First-principles data

We ran HSE06@PBE on Na2YS2F (space group Cmmm) and found that its calculated band gap is 2.42 eV.
We ran SCAN on In2GaP2As (space group Imm2) and found that its calculated band gap is 1.07 eV.
We ran GW (G₀W₀@PBE) on InScO3 (space group P63/mmc) (on the lattice of InGaO3) and found that its calculated band gap is 4.08 eV.
When LiCd (space group Fd-3m) (keeping the LiAl lattice) is calculated with PBE, the calculated band gap is 0.00 eV.
When Sn2ZrS5Se (space group P3m1) is calculated with PBE+D3(BJ), the calculated band gap is 0.57 eV.
When ZrCl4 (space group P2/c) (-1.2% equibiaxial strain in (010)) is calculated with HSE06@PBE, the calculated band gap is 5.18 eV.
When TaW2Mo2C5 (space group P-6m2) (P-6m2 site ordering, fraction of unlike pairs = 13%) is calculated with PBEsol, the calculated band gap is 0.00 eV.
We ran PBEsol on Cu6FeGeS8 (space group F-43m) (under 20 GPa) and found that its calculated band gap is 0.00 eV.
We ran GW (G₀W₀@PBEsol) on 4H-SiC (-2.4% equibiaxial strain in (0001)) and found that its calculated band gap is 2.87 eV. In experiments on unstrained SiC (4H, P63mc), the band gap is 3.2 eV (indirect).
We ran PBEsol on ordered Cd0.75Mg0.25Se (space group P-43m) and found that its calculated band gap is 0.98 eV.
When SbAgSn2Al2 (space group P-6m2) is calculated with LDA, the calculated band gap is 0.00 eV.
We ran HSE06 on YbMg2SbBi (space group P3m1) (-2.25% uniaxial strain along [0001]) (remark: 4f levels left out) and found that its calculated band gap is 0.97 eV.
We ran HSE06@PBE on KNaTa2O6 (space group P4/mmm) and found that its calculated band gap is 3.96 eV.
When SnO (space group Pmn2_1) is calculated with GW (G₀W₀@PBE), the calculated band gap is 2.13 eV. Experiment gives SnO (P4/nmm) a band gap of 0.7 eV.
We ran PBE0@PBE on MgCdZn2Te4 (space group Cm) (+0.75% equibiaxial strain in (001)) and found that its calculated band gap is 2.55 eV.
When Ba2BiTaO6 (space group R-3) (+2% biaxial strain in the (0001) plane) is calculated with revTPSS, the calculated band gap is 2.49 eV. As measured, Ba2BiTaO6 (R-3) has a band gap of 3.2 eV (film, 40 nm, optical absorption).
We ran r2SCAN on HfZr2TiO8 (space group Pm) (+3.6% [010]/[100] shear strain) and found that its calculated band gap is 2.71 eV.
When GeBi4Te7 (space group P-3m1) (-0.5% axial strain in the [0001] direction) is calculated with HSE06, the calculated band gap is 0.70 eV. Experiment gives unstrained GeBi4Te7 (layered, alternating Bi2Te3 quintuple and GeBi2Te4 septuple layers, PbBi4Te7 type, P-3m1) a band gap of 0.17 eV (single crystal, 23 K, ARPES).
We ran PBE on Pb2HfSnO6 (space group P4/mmm) and found that its calculated band gap is 2.48 eV.
We ran rev-vdW-DF2 on SnMoO5 (space group P2_1/m) ((001) biaxial strain, ε_∥ = +1.6%, ε_⊥ = 0) and found that its calculated band gap is 2.37 eV.
When Na3ScF2Cl4 (space group I4/mmm) (keeping the Na3ScF2Br4 lattice) is calculated with r2SCAN, the calculated band gap is 4.54 eV.
We ran LDA on NbO (space group Pm-3m) ((001) biaxial strain, ε_∥ = +2%, ε_⊥ = 0) and found that its calculated band gap is 0.00 eV. Measurements on unstrained NbO (NaCl type, Pm-3m) find a band gap of 0 eV (a metal, no gap).
When ordered Ga0.5Al0.5Sb (space group R3m) is calculated with PBE0@PBE, the calculated band gap is 1.13 eV.
When 3R-MoSe2 (space group R3m) (+1.5% biaxial strain in the (0001) plane) is calculated with GW (G₀W₀@PBEsol), the calculated band gap is 0.97 eV. Measurements on MoSe2 (R3m) find an optical gap of 1.54 eV (nanostructure, 1 layer, photoluminescence).